{"compound": "barium strontium hafnium oxide BaSrHf₂O₆", "space_group": "#225", "method": "SevenNet-l3i5 (machine-learned potential)", "volume per atom [Å3/atom]": 14.5}
{"compound": "mercury zinc sulfide HgZnS₂", "space_group": "#186", "system": "P3m1 chemical order, 50% hetero-pairs", "method": "GGA-PBEsol", "volume per atom [Å3/atom]": 22.2}
{"compound": "BeGeBi2", "space_group": "R3m", "method": "MACE-MPA-0 (machine-learned potential)", "volume per atom [Å3/atom]": 28.4}
{"compound": "Ag₂PdSn intermetallic", "space_group": "#6", "system": "+2% isotropic strain within the (001) plane", "method": "GGA-PBE", "volume per atom [Å3/atom]": 18.6}
{"compound": "cesium yttrium bromide Cs₃YBr₆", "space_group": "#225", "method": "LDA", "volume per atom [Å3/atom]": 42.0}
{"compound": "In₂GaN₂As", "space_group": "#44", "method": "PET-MAD-S 1.6 (machine-learned potential)", "volume per atom [Å3/atom]": 17.5}
{"compound": "Ba2FeNbO6", "space_group": "P4/mmm", "method": "PET-OMat-S (machine-learned potential)", "remark": "not the ground state", "volume per atom [Å3/atom]": 14.0}
{"compound": "Ga₂TeSe", "space_group": "#187", "system": "-0.8% axial strain in the [11-20] direction", "method": "PBE+D3(BJ)", "volume per atom [Å3/atom]": 27.2}
{"compound": "rubidium lutetium selenide RbLuSe₂", "space_group": "#166", "system": "-1.5% axial strain in the [0001] direction", "experiment": "unstrained RbLuSe2 (R-3m): volume = 29.06 Å³/atom (153 K, diffraction)", "method": "GGA-PBEsol", "volume per atom [Å3/atom]": 28.6}
{"compound": "InAl₂ intermetallic", "space_group": "#139", "method": "LDA", "volume per atom [Å3/atom]": 18.8}
{"compound": "TaRuRhCo intermetallic", "space_group": "#47", "system": "under an applied pressure of 7.5 GPa", "method": "GGA-PBE", "volume per atom [Å3/atom]": 13.5}
{"compound": "lead titanium tin oxide Pb₂TiSnO₆", "space_group": "#123", "system": "under an applied pressure of 10 GPa", "method": "PET-MAD-S 1.6 (machine-learned potential)", "volume per atom [Å3/atom]": 12.3}